CsSrNpBr6 (space group Cc, No. 9) | r2SCAN+rVV10 | atomic volume: 36.7 Å³ per atom
K4Pu3TiS8 (space group R-3m, No. 166) | r2SCAN+rVV10 | atomic volume: 25.3 Å³ per atom
Rb2CoTe3O12 (space group R-3m, No. 166) | r²SCAN | atomic volume: 13.8 Å³ per atom
Sr6TaO8 (space group Fm-3m, No. 225) | r²SCAN | atomic volume: 17.6 Å³ per atom
Ba3Mg2Ga4 (space group C2/m, No. 12) | r²SCAN | atomic volume: 30.1 Å³ per atom
Rb6OBr3 (space group R-3c, No. 167) | r2SCAN+rVV10 | atomic volume: 38.7 Å³ per atom
InSb2Se4Br (space group C2/m, No. 12) | revTPSS | atomic volume: 27.9 Å³ per atom [lab value: volume = 27.35 Å³/atom (293 K, diffraction)]
La3PN (space group P2_1/m, No. 11) | r2SCAN+rVV10 | atomic volume: 29.9 Å³ per atom
Sc3MnCo2 (space group P4/mmm, No. 123) | r²SCAN | atomic volume: 17.0 Å³ per atom
Y4N2S (space group C2/m) | r²SCAN | atomic volume: 19.4 Å³ per atom
C6H3ClN3S2Se2 (space group P2_12_12_1, No. 19) | r2SCAN+rVV10 | atomic volume: 14.4 Å³ per atom [lab value: volume = 15.08 Å³/atom (295 K, diffraction)]
CuPdS4 (space group P-1, No. 2) | r2SCAN+rVV10 | atomic volume: 19.1 Å³ per atom
Th3SnN3 (space group C2/m, No. 12) | r²SCAN | atomic volume: 22.0 Å³ per atom
Ba5Si2As (space group I4/mcm, No. 140) | r²SCAN | atomic volume: 36.8 Å³ per atom
La4SnSb (space group C2/c) | r²SCAN | atomic volume: 33.5 Å³ per atom
ZrCl3 (space group P63/mcm) | r²SCAN | atomic volume: 28.4 Å³ per atom [lab value: ZrCl3 (C2/m): volume = 40.84 Å³/atom (diffraction)]
Y2OCl2 (space group C2/m, No. 12) | r2SCAN+rVV10 | atomic volume: 23.2 Å³ per atom
Sr5TaN4F2 (space group Amm2, No. 38) | r²SCAN | atomic volume: 18.9 Å³ per atom
SrZnPu2N4 (space group Cmcm, No. 63) | r²SCAN | atomic volume: 15.0 Å³ per atom
CoNb2O6 (space group Pbcn) | LDA | atomic volume: 10.3 Å³ per atom [lab value: volume = 11.32 Å³/atom (diffraction)]
CsYb2F7 (space group Cmmm, No. 65) | r²SCAN | atomic volume: 17.1 Å³ per atom
Y7BBr12 (space group R-3, No. 148) | r2SCAN+rVV10 | atomic volume: 28.6 Å³ per atom
Y3GaN (space group Cmcm, No. 63) | r²SCAN | atomic volume: 21.5 Å³ per atom
Ca3La4Co2 (space group C2/m) | r²SCAN | atomic volume: 35.7 Å³ per atom
Ba5Sn2Sb (space group I4/mcm, No. 140) | r²SCAN | atomic volume: 43.1 Å³ per atom
CsAgCu2Br6 (space group P-1, No. 2) | r2SCAN+rVV10 | atomic volume: 30.2 Å³ per atom
Sr3Ru(CN)3 (space group P63/m) | r²SCAN | atomic volume: 18.6 Å³ per atom
Cs2Hg2NiBr8 (space group C2/m) | r2SCAN+U+rVV10 | atomic volume: 33.1 Å³ per atom
Cs2BiF6 (space group Fm-3m, No. 225) | r²SCAN | atomic volume: 22.6 Å³ per atom
LaMnN2 (space group C2, No. 5) | r²SCAN | atomic volume: 14.8 Å³ per atom
Sc5Nb2C5 (space group C2/m) | r²SCAN | atomic volume: 13.6 Å³ per atom
CsPu2O6 (space group P-1) | r²SCAN | atomic volume: 19.3 Å³ per atom